At the PBEsol level, delafossite CuRhO2 shows an average volume per atom of 11.5 Å^3/atom. Experiment gives it a volume of 11.71 Å³/atom (diffraction).
At the PBE level, rock-salt HfC [Fm-3m] shows an average volume per atom of 12.5 Å^3/atom.
According to GFN1-xTB (tight binding), alpha-Ga2O3 [R-3c] (at 6 GPa) has an average volume per atom of 10.0 Å^3/atom. Experiment gives Ga2O3 (C2/m) at ambient pressure a volume of 10.44 Å³/atom (273 K, diffraction).
At the r²SCAN level, elemental gallium (Ga) [Cmce] shows an average volume per atom of 19.2 Å^3/atom. When it is measured, the volume is 19.47 Å³/atom (diffraction).
According to MS2, KAs4O6Br [P6/mmm] has an average volume per atom of 18.2 Å^3/atom. As measured, it has a volume of 17.91 Å³/atom (diffraction).
According to r²SCAN, gallium monoarsenide (GaAs) has an average volume per atom of 22.9 Å^3/atom. In the lab, GaAs (F-43m) shows a volume of 22.59 Å³/atom (diffraction).
At the PBEsol level, AlBN2 [P-4m2] (+2% biaxial strain in the (110) plane) shows an average volume per atom of 8.2 Å^3/atom.
According to PBEsol, B3 zinc monoxide (+2.4% biaxial strain in the (001) plane) has an average volume per atom of 11.9 Å^3/atom. In experiments on unstrained ZnO (P63mc), the volume is 11.90 Å³/atom (298 K, diffraction).